Computed values

Formula	Symmetry	System	Method	Remark	Result	experiment
Hf2Ti3N4	P-3m1, no. 164	-	OFR2	-	electronic DOS in a window of about ±0.2 eV centered on the Fermi energy 0.453 states/eV per atom	-
MgZn2S3	R3m, no. 160	on the lattice of CdZn2S3	DFT-r2SCAN	-	theoretical band gap 2.78 eV	-
In2Ti2O7	C2/m, no. 12	-3% biaxial strain in the (001) plane, other dimensions held	optB88-vdW	-	strain energy Es 24.40 meV atom⁻¹; direction-averaged in-plane stress σip (positive for tension) -9.775 GPa	-
Ba2VO4	I4/mmm, no. 139	-	DFT-r2SCAN	-	max. atomic spin moment ms 0.847 μB	-
VFe3Se4	P-43m, no. 215	-	mBEEF	doubtful	net magnetization 1.12 μ_B/atom	-
La5Si	Cmmm, no. 65	-	DFT-PBEsol	-	electronic DOS in a window of about ±0.2 eV centered on the Fermi energy 1.224 states/eV per atom; Hill-averaged shear modulus GH 21.10 GPa; Hill Young's modulus EH 53.64 GPa; free-carrier plasma energy averaged over all directions 3.961 eV; direction-averaged ρλ 12.82 10⁻¹⁶ Ω m²; polycrystalline Poisson's ratio ν (Hill average) 0.271	-
Ta4GaC2P	P-6m2, no. 187	-	DFT-PBEsol	without LO-TO splitting	ω_max(Γ) 667 cm-1	-
CaInVF6	P312, no. 149	-2.25% uniaxial strain along [0001]	DFT-r2SCAN	-	softest optical mode frequency at q = 0 (negative if unstable) 47.81 cm-1	-
SnSi4C5	Imm2	-	DFT-r2SCAN	-	hole effective mass mh* harmonically averaged over directions 0.576 m_e; Hill-averaged shear modulus GH 171.8 GPa; Hill Young's modulus EH 403.1 GPa; polycrystalline Poisson's ratio ν (Hill average) 0.173; hardness (Vickers, empirical estimate) 25.95 GPa	-
ZrGeO4	I41/a	-	optB88-vdW	-	mean atomic volume 10.8 Å3/atom	volume 10.41 Å³/atom (diffraction)
Pb3SiO8	R-3, no. 148	-	M06-2X	-	theoretical band gap 3.70 eV	-
InAl2As3	Imm2, no. 44	-1.2% biaxial strain in the (001) plane	GFN1-xTB (tight binding)	-	strain energy Es 1.285 meV atom⁻¹; direction-averaged in-plane stress σip (positive for tension) -0.778 GPa	-
Nb8Tl	Fmmm, no. 69	-	GFN1-xTB (tight binding)	doubtful: it relaxed to a cell whose proportions differ from the given one's by over 8%	softest optical mode frequency at q = 0 (negative if unstable) -37.37 cm-1	-
ZrV2C2	Immm, no. 71	-	DFT-PBEsol	-	mean atomic volume 12.0 Å3/atom	-
VHfNbC3	P-3m1, no. 164	-	PET-OMAD-S (machine-learned potential)	-	C44 198.6 GPa; polycrystalline Poisson's ratio ν (Hill average) 0.234; polycrystalline longitudinal sound velocity 7.283 km s⁻¹; vt (polycrystal) 4.294 km s⁻¹; ΘD (elastic) 644.7 K	-
Cd6S3SeTe2	C2/m	-	DFT-PBEsol	-	volumetric mass density 6.790 g/cc; average nearest-neighbour interatomic distance 2.732 angstrom; lattice constant a 13.37 angstrom; lattice constant b 3.942 angstrom; lattice parameter c 11.34 angstrom; angle β between the conventional lattice vectors a and c 115.2 °	-
KClF2	P63/mmc, no. 194	-	PET-MAD-S 1.6 (machine-learned potential)	-	mean atomic volume 23.1 Å3/atom	-
Si2SeS2	Cc	on the lattice of Ge2SeS2	revPBE0	-	theoretical band gap 3.57 eV	-
AsOF	R-3m	-	HSE06+BSE	-	binding energy of the first direct exciton 0.626 eV; energy of the first bright exciton 4.300 eV; index of refraction at 589 nm (excitons included) 2.379	-
ordered Ge0.25Si0.75	C2/m, no. 12	-	r²SCAN0	-	mean atomic volume 20.5 Å3/atom	-
CuGaSeS	Cc, no. 9	-	HSEsol	-	polycrystalline longitudinal sound velocity 5.008 km s⁻¹; vt (polycrystal) 2.655 km s⁻¹; ΘD (elastic) 326.6 K	-
TiAlN2	P4/mmm, no. 123	-	DFT (LDA)	-	electronic DOS in a window of about ±0.4 eV centered on the Fermi energy 0.263 states/eV per atom; Hill-averaged shear modulus GH 206.0 GPa; Hill Young's modulus EH 499.4 GPa; highest Gamma-point phonon wavenumber of the calculated cell 659.4 cm-1; alloy formation enthalpy from the Fm-3m parent compounds AlN and TiN 170.5 meV atom⁻¹; polycrystalline Poisson's ratio ν (Hill average) 0.212	Ti0.5Al0.5N (alloy): Young's modulus 450 GPa (film, approximate, sputtered coating, residual stress -1.5 GPa)
B19 TiPd	-	+1.12% shear strain between [001] and [100]	DFT-PBEsol	-	softest optical mode frequency at q = 0 (negative if unstable) 78.17 cm-1	-
Mn3AgAs	P-4m2, no. 115	-	PBEsol+DMFT	-	maximum long-time d-shell magnetic moment in the paramagnetic phase 3.630 μB; highest instantaneous on-site magnetic moment of the d electrons 3.749 μB	-
TaAu	Pm-3m	1 + 1 superlattice	DFT-PBEsol	-	mean atomic volume 17.4 Å3/atom	-
BiInS3	P21/m, no. 11	-	DFT-HSE06	-	theoretical band gap 1.98 eV	BiInS3 (Pnma): band gap 1.3 eV (film, 500 nm, optical absorption)
TiNbMoCo	F-43m, no. 216	-	SevenNet-l3i5 (machine-learned potential)	-	enthalpy of formation -0.17 eV/atom	-
MgY3C	Pm-3m, no. 221	on the lattice of MgY3O	DFT-PBEsol	-	softest optical mode frequency at q = 0 (negative if unstable) 93.55 cm-1	-
Ba2CaS3	P-3m1, no. 164	-	AM05	-	theoretical band gap 2.10 eV	-
BeCu2BrCl3	Cm, no. 8	-1.6% biaxial strain in the (010) plane	PET-OMat-S (machine-learned potential)	without LO-TO splitting	ω_max(Γ) 531 cm-1	-
Zn4Se3SF4	P1, no. 1	-	DFT-PBEsol	doubtful	hole effective mass mh* harmonically averaged over directions 2.109 m_e	-
Sc2Rh2Zn	Immm, no. 71	-	DFT-r2SCAN	-	EPC constant λ 0.392; electronic mean free path ℓ at room temperature 6.397 nm	-